Experimentally, CaH2O2 (P-3m1) has a volume of 10.97 Å³/atom (298 K, diffraction). Calculations on CaH2O2 [P-3m1, no. 164] with PBE+D3(BJ) yield a volume per atom of 10.6 A^3/atom.

As measured, InN (P63mc) has a volume of 15.39 Å³/atom (diffraction). Calculations on zinc-blende InN with DFT-LDA yield a volume per atom of 15.3 A^3/atom.

Calculations on NaAgSc2Te3Se [P4/mmm] with PET-MAD-S 1.6 (machine-learned potential) yield a volume per atom of 25.7 A^3/atom.

Calculations on PbSnO2 [P4/nmm, no. 129] with DFT-LDA yield a volume per atom of 17.8 A^3/atom.

With DFT (PBE), we obtain for K4Na4Si3GeAs8 [C2, no. 5] a volume per atom of 28.2 A^3/atom.

With WC, we obtain for rock-salt HfC [Fm-3m, no. 225] a volume per atom of 12.3 A^3/atom.

With PET-OMat-S (machine-learned potential), we obtain for W12TaMo [P-1] a volume per atom of 16.3 A^3/atom.

With PET-OMat-S (machine-learned potential), we obtain for Tl4Se3S [Fmm2] a volume per atom of 29.8 A^3/atom.

In experiments on PbZrO3 (Amm2), the volume is 14.36 Å³/atom (diffraction). Calculations on PbZrO3 [Amm2, no. 38] with r2SCAN meta-GGA yield a volume per atom of 14.7 A^3/atom.

Measurements on In2Si2O7 (C2/m) find a volume of 11.89 Å³/atom (300 K, diffraction). With MACE-MPA-0+D3(BJ) (machine-learned potential), we obtain for thortveitite-type In2Si2O7 a volume per atom of 12.2 A^3/atom.

With PBE+D3(BJ), we obtain for TiSSe [P3m1] a volume per atom of 19.3 A^3/atom.

Calculations on Ti2ZrRuO8 [Immm] with DFT (PBE) yield a volume per atom of 11.3 A^3/atom.

Measurements on NdB6 (Pm-3m) find a volume of 10.05 Å³/atom (diffraction). Calculations on NdB6 [Pm-3m, no. 221] with SevenNet-l3i5 (machine-learned potential) yield a volume per atom of 10.1 A^3/atom.

Calculations on InGaS3 [Cc, no. 9] with DFT (PBEsol) yield a volume per atom of 23.8 A^3/atom.

With DFT (PBEsol), we obtain for La4Hf3TiO14 [R-3m, no. 166] a volume per atom of 13.6 A^3/atom.

Experiment gives AlN (P63mc) a volume of 10.43 Å³/atom (diffraction). Calculations on wurtzite AlN [P63mc, no. 186] with PET-MAD-S 1.6 (machine-learned potential) yield a volume per atom of 10.4 A^3/atom.

Calculations on In4Ga4As7P [Pm, no. 6] with PET-OMAD-S+D3(BJ) (machine-learned potential) yield a volume per atom of 24.2 A^3/atom.

In experiments on Si (Fd-3m), the volume is 20.02 Å³/atom (298 K, diffraction). With MACE-MPA-0 (machine-learned potential), we obtain for beta-tin Si [I41/amd] a volume per atom of 15.2 A^3/atom.

With PET-OMAD-S (machine-learned potential), we obtain for Cd6Se5S [P31m, no. 157] a volume per atom of 27.6 A^3/atom.

Calculations on AlB5As6 [Pm, no. 6] with DFT (PBE) yield a volume per atom of 15.5 A^3/atom.

Calculations on Ga2InN3 [P-3m1, no. 164] with DFT (PBEsol) yield a volume per atom of 10.5 A^3/atom.

Experiment gives LuN (Fm-3m) a volume of 13.53 Å³/atom (diffraction). Calculations on rock-salt LuN with DFT (PBEsol) yield a volume per atom of 13.0 A^3/atom.

Calculations on FeCu5PtNi [Amm2, no. 38] with DFT (PBEsol) yield a volume per atom of 11.8 A^3/atom.

With DFT (PBEsol), we obtain for CoCu [P-6m2, no. 187] a volume per atom of 11.0 A^3/atom.

Measurements on CdCl2 (R-3m) find a volume of 24.94 Å³/atom (diffraction). With revPBE+D3(BJ), we obtain for CdCl2 [R-3m, no. 166] a volume per atom of 24.6 A^3/atom.

With SevenNet-0 (machine-learned potential), we obtain for LaNdB8C4 [I4/mmm] (remark: not the ground state; doubtful: it relaxed to a cell whose proportions differ from the given one's by over 8%) a volume per atom of 9.7 A^3/atom.

Calculations on Li2TaNbO6 [R3] with DFT (PBEsol) yield a volume per atom of 10.5 A^3/atom.

Calculations on HfTi3 [P63/mmc, no. 194] with DFT (PBEsol) yield a volume per atom of 18.0 A^3/atom.

With GFN1-xTB (tight binding), we obtain for B2PN [P4/mmm, no. 123] a volume per atom of 8.3 A^3/atom.

Calculations on Bi2O2ClBr [P21/m] with SevenNet-0+D3(BJ) (machine-learned potential) yield a volume per atom of 19.7 A^3/atom.

Calculations on MgCdZn4S4Se2 [C222, no. 21] with PET-OMat-S (machine-learned potential) yield a volume per atom of 22.8 A^3/atom.

With SevenNet-l3i5 (machine-learned potential), we obtain for PtNiGeSi [Pmn21, no. 31] a volume per atom of 14.5 A^3/atom.